Simulation summary

rev-vdW-DF2 gives Mn4Ru2SiGe (space group P-4m2) (remark: doubtful) a calculated band gap E$_g$ of 0.0 eV. DFT-PBEsol gives the B2 AgY(110) surface (d$_{slab}$ = 15.2 Å) a calculated band gap E$_g$ of 0.0 eV. As measured, bulk AgY (B2 (CsCl type), Pm-3m) has a band gap of 0 eV (a metal, no gap). DFT-r2SCAN predicts that Al1 B1 N2 (space group P3m1) has a calculated band gap E$_g$ of 4.8 eV. DFT-PBE predicts that the (100) surface of NaCuSe (space group P4/nmm) (10.1 Å film) (remark: doubtful: the gap is so narrow that the bands may be crossed or inverted) has a calculated band gap E$_g$ of 0.1 eV. HSE06@PBE gives alpha-quartz silica a calculated band gap E$_g$ of 7.7 eV. Experimentally, it has a band gap of 9.0 eV (quartz, approximate). PBE0@PBE gives the Al1 In2 P2 Sb1(100) surface (space group Imm2) (d$_{slab}$ = 10.5 Å) a calculated band gap E$_g$ of 2.0 eV. DFT-PBE gives the Ga2 Zr1(010) surface (space group Cmmm) (d$_{slab}$ = 19.5 Å) a calculated band gap E$_g$ of 0.0 eV. DFT-PBE predicts that Al1 Ga1 In1 P3 (space group Cm) has a calculated band gap E$_g$ of 1.5 eV. PBE0@PBE predicts that a 2D sheet of In2 S3 Sb2 Te3 (space group Cm) (thickness 1 layer) has a calculated band gap E$_g$ of 1.3 eV. HSEsol predicts that YLuSi2O7 (space group C2) has a calculated band gap E$_g$ of 6.5 eV. DFT (LDA) predicts that the Al5 In1(010) surface (space group C2/m) (d$_{slab}$ = 13.6 Å) has a calculated band gap E$_g$ of 0.0 eV. HSE06+D3(BJ) gives the NaCl-type strontium telluride(110) surface (d$_{slab}$ = 7.1 Å) a calculated band gap E$_g$ of 1.7 eV. As measured, bulk SrTe (Fm-3m) has a smallest direct gap of 3.6 eV (optical spectroscopy). revPBE gives the (11-20) surface of LuCoTeSe (space group P3m1) (7.5 Å film) a calculated band gap E$_g$ of 0.0 eV. HSE06@PBE predicts that the (10-10) surface of wurtzite BP (space group P63mc) (11.1 Å film) has a calculated band gap E$_g$ of 1.3 eV. Experiment gives bulk BP (F-43m) a band gap of 2.0 eV (298 K). PBEsol+D3(BJ) gives Ge3 Si1 Sn2 (space group Cm) a calculated band gap E$_g$ of 0.0 eV. RPBE gives C1 Si3 (space group R3m) a calculated band gap E$_g$ of 0.0 eV. DFT-PBE gives the Heusler Co$_2$MnSi(110) surface (space group Fm$\bar{3}$m) (d$_{slab}$ = 3.9 Å) a calculated band gap E$_g$ of 0.0 eV. Experiment gives bulk Co2MnSi (full-Heusler, Fm-3m) a band gap of 0 eV (metallic, no gap). RPBE+D3 gives SrGe2 (space group P-3m1) a calculated band gap E$_g$ of 0.0 eV. AM05 gives a sheet of HfZrS2Se2 a calculated band gap E$_g$ of 0.4 eV. SCAN gives the H6 Mg2 Os1(111) surface (space group Fm$\bar{3}$m) (d$_{slab}$ = 15.3 Å) a calculated band gap E$_g$ of 3.7 eV. PBE+U gives Cr1 Mo1 O12 Re2 (space group I4/mmm) a calculated band gap E$_g$ of 0.0 eV. PBE0@PBE gives a 2D sheet of S1 Se3 Sn2 (space group Pm) (thickness 1 layer) a calculated band gap E$_g$ of 2.1 eV. DFT-PBE gives the As1 Co1 Cu1 Ga1(010) surface (space group Pmn2$_1$) (d$_{slab}$ = 11.5 Å) a calculated band gap E$_g$ of 0.0 eV. DFT-HSE06 gives Ta2TiVO8 (space group Cm) a calculated band gap E$_g$ of 0.0 eV. DFT (LDA) predicts that the (010) surface plane of HfZrO$_4$ (HZO) (space group Pmmn) (d$_{slab}$ = 7.2 Å) has a calculated band gap E$_g$ of 3.5 eV. GFN1-xTB (tight binding) gives ZrSe$_2$ (zirconium diselenide) (space group P2$_1$/c) a calculated band gap E$_g$ of 0.6 eV. Measurements on ZrSe2 (phase not stated) find a band gap of 1.2 eV (single crystal, 298 K, indirect, E perpendicular to c, optical transmission). HSE06@PBE gives the (11$\bar{2}$0) surface plane of CaCN$_2$ (calcium cyanamide) (space group R$\bar{3}$m) (d$_{slab}$ = 5.6 Å) a calculated band gap E$_g$ of 3.5 eV. DFT-PBEsol gives In1 Mo3 Te3 (space group P6$_3$/m) a calculated band gap E$_g$ of 0.0 eV. In the lab, it shows a band gap of 0 eV (a metal, no gap). HSE06@PBE predicts that the (11-20) surface of CuPt-ordered In2PAs (space group R3m) (6.3 Å film) has a calculated band gap E$_g$ of 1.0 eV. PBE+D3(BJ) gives Sb2 Ti1 Zn1 (space group R3m) a calculated band gap E$_g$ of 0.0 eV. DFT-HSE06 gives Be2 S1 Se1 (space group P$\bar{4}$m2) a calculated band gap E$_g$ of 3.4 eV. DFT-PBEsol predicts that the Ba1 C1 Cl1 N1 S1(010) surface (space group P2$_1$/m) (d$_{slab}$ = 6.9 Å) has a calculated band gap E$_g$ of 3.8 eV.